Task: estimate the r²SCAN result for triclinic Al$_4$CuFe$_3$ (P1).
Answer: ΔH$_f$ -0.17 eV atom⁻¹

Q: What does r²SCAN+rVV10 give for trigonal C$_{12}$Cs$_4$S$_6$Zr$_{15}$ (P$\bar{3}$)?
A: The mass per unit volume is 3.85 g/cc, the energy relative to the most stable decomposition products is 123 meV atom⁻¹, the cohesive energy is 6.69 eV atom⁻¹ and the DOS at E$_F$ is 0.16 per eV per atom.

Task: estimate the r²SCAN result for rhombohedral As$_2$InTe$_2$Y$_3$ (R3m).
Answer: net magnetization 0.00 μB per atom

Task: estimate the HSE06 result for Y2Cu2O5 (Pnma).
Answer: highest magnetic moment on any atom 0.70 μB, μ$_{0M}$ 0.00 T and ferromagnetic stabilization energy relative to the lowest competing magnetic order -27 meV per magnetic atom

Q: What does GGA-PBEsol give for the (110) facet of full-Heusler HfPd$_2$Sn?
A: The WF is 4.34 eV.

Q: What does r²SCAN give for Hg2Sc3Hf3SnN5 (P3m1) (no spin)?
A: The ΔH$_f$ is -1.53 eV atom⁻¹.

Task: estimate the GGA-PBEsol result for trigonal Bi$_2$Mg$_4$O$_9$ (P$\bar{3}$c1).
Answer: ⟨γ⟩_Wulff 1.28 J/m^2, proportion of the equilibrium particle surface occupied by the dominant facet type 35 %, flatness of the crystal's equilibrium form 1.07, equilibrium crystal shape (ECS) elongation 1, Wulff shape sphericity Ψ 0.95 and 5 nm particle formation energy -1.795 eV atom⁻¹

Task: estimate the r²SCAN result for hexagonal AlC$_2$V$_3$ (P6$_3$/mmc).
Answer: mass per unit volume 5.19 g/cc, energy relative to the most stable decomposition products 4 meV atom⁻¹, cohesive energy 6.08 eV atom⁻¹ and DOS at E$_F$ 0.49 per eV per atom

Task: estimate the r²SCAN, of the electrons alone, at long wavelengths result for monoclinic LaO$_4$Ta (P2/c).
Answer: optical birefringence 0.117 and n 2.084

Task: estimate the r²SCAN result for orthorhombic CuInSr (Pnma).
Answer: mass per unit volume 5.99 g/cc, energy relative to the most stable decomposition products 66 meV atom⁻¹, cohesive energy 3.01 eV atom⁻¹ and DOS at E$_F$ 0.34 per eV per atom

Q: What does HSE06 give for tetragonal Ba$_{12}$F$_{19}$H$_5$ (P$\bar{4}$2m)?
A: The V/N is 20.1 Å^3/atom.

Q: What does r²SCAN give for monoclinic Ba$_2$CeLaN$_6$Ti$_2$ (P2$_1$) (remark: the magnetic order is undecided)?
A: The net magnetization is 0.08 μB per atom.

Q: What does r²SCAN give for a neutral Al vacancy in monoclinic Al$_{12}$Hf$_{35}$N$_{25}$ (C2/m) (aluminum-rich environment)?
A: The E$_{form}$ is 0.66 eV.

Task: estimate the r²SCAN result for orthorhombic Ba$_{12}$PdS$_{28}$Zn$_{11}$Zr$_2$ (Fmm2).
Answer: electron effective mass in the lightest direction 1.80 m_0, largest principal value of the conduction-band effective mass tensor 18.92 m_0, interband spacing to the next-higher band at the electron band edge 0.95 eV, minimum interband spacing to the next-higher band over near-edge electron states 0.87 eV, splitting between the spin-up and spin-down conduction band minima 0.00 eV and m$_h$* along the lightest direction 7.98 m_0

Q: What does the study of a defect in HSE06 (with r²SCAN's lattice and size correction) give for a F-on-O substitution in akimotoite (MgO$_3$Si) (R$\bar{3}$)?
A: The fluorine donor binding energy below the conduction band edge with the HSE06 hybrid functional is 1.26 eV, the HSE06 acceptor ionisation energy of the defect, measured from the top of the valence band is 6.88 eV and the HSE06 energy separation between the deepest defect level and the nearest band edge is 1.26 eV.

Q: What does r²SCAN give for cubic BeCu (P2$_1$3)?
A: The V/N is 9.8 Å^3/atom.
Experimentally, BeCu (Pm-3m) has a volume of 9.82 Å³/atom (diffraction).

Q: What does r²SCAN+rVV10 give for rhombohedral AlAsGaSb (R3m)?
A: The net magnetization is 0.00 μB per atom.

Task: estimate the r²SCAN result for tetragonal HfN$_{11}$Y$_8$ (P4mm).
Answer: mass per unit volume 5.85 g/cc, energy relative to the most stable decomposition products 108 meV atom⁻¹, cohesive energy 6.28 eV atom⁻¹ and DOS at E$_F$ 0.11 per eV per atom

Q: What does r²SCAN+rVV10 give for the (001) facet of monoclinic F$_{32}$Ge$_7$Hf$_3$TcTi (Cm)?
A: The surface formation energy is 0.18 J/m^2.

Task: estimate the HSE06 result for rhombohedral B$_2$C$_3$N$_6$ (R$\bar{3}$c).
Answer: theoretical direct band gap 3.61 eV, mass per unit volume 1.02 g/cc and energy relative to the most stable decomposition products 384 meV atom⁻¹

Task: estimate the r²SCAN result for Y2HfTa2Ge4 (P41).
Answer: mean energy for a set of vacant lattice sites 2.27 eV

Task: estimate the r²SCAN+rVV10 result for the (001) facet of monoclinic O$_5$V$_2$ (C2/m).
Answer: semi-local DFT electron affinity (EA) 6.83 eV and ionization potential (semilocal DFT) 8.80 eV
Measurements on O5V2 (Pmmn) find an electron affinity of 6.46 eV.

Q: What does r²SCAN+rVV10 give for Ba4Ir (I41/amd)?
A: The highest magnetic moment on any atom is 0.04 μB, the μ$_{0M}$ is 0.00 T and the absolute spin polarisation at the Fermi level is 0.00 %.

Task: estimate the HSEsol result for MgCd3Te4 (I-42m).
Answer: net magnetization 0.00 μB per atom